First-principles data

crystal; space group; case; measured; theory; result
CdIn4P4Se; #160; -; -; optB86b-vdW; calculated smallest direct gap 0.362 eV
In2Al2P3As; #115; uniaxial strain ∥ [110]: +1.5%; -; DD-r2SCANH; calculated smallest direct gap 2.086 eV
alpha-GeS; -; uniaxial strain ∥ [001]: -1.6%; unstrained GeS (Pnma): smallest direct gap 1.59 eV (single crystal, 295 K, photoreflectance); DFT (r2SCAN); calculated smallest direct gap 1.269 eV
Sc2InGaN4; #6; -; -; DFT (PBEsol); calculated smallest direct gap 1.679 eV
CuInSTe; #24; -; -; hybrid DFT (HSE06); calculated smallest direct gap 0.778 eV
Rb2MgCdF6; Fm-3m; +1.5% biaxial strain in the (001) plane; -; hybrid DFT (HSE06); calculated smallest direct gap 7.256 eV
PbCdSSe; #156; -; -; r2SCANh; calculated smallest direct gap 2.279 eV
CsGaAsH; #156; -; -; hybrid DFT (HSE06); calculated smallest direct gap 1.677 eV
MgCd3Te4; Pmm2; +1.2% shear strain between [001] and [010]; -; hybrid DFT (HSE06); "calculated smallest direct gap 1.885 eV; energy relative to the unstrained cell 0.312 meV/atom; shear stress 0.238 GPa"
RbNaZnS2; C2/c; -; -; RS-DDH+SOC; calculated smallest direct gap 4.241 eV
antifluorite Na2S; #225; -; -; HSEsol; calculated smallest direct gap 3.435 eV
AlB4N5; #82; pressure: 8 GPa; -; BEEF-vdW; calculated smallest direct gap 4.965 eV
MgAu2F8; #12; -; -; hybrid DFT (HSE06); calculated smallest direct gap 3.757 eV
InGaSSe; #8; under biaxial strain of -1.5% in the (001) plane; -; MN15; calculated smallest direct gap 3.824 eV
ordered In0.8Al0.2P; #119; -; In0.8Al0.2P (P63mc): band gap 1.8 eV (nanostructure, 300 K, broad cathodoluminescence peak assigned to the shell); PBEsol+SOC; calculated smallest direct gap 0.870 eV
AgRhO2; P63/mmc; -; -; PBEsol+U; calculated smallest direct gap 0.609 eV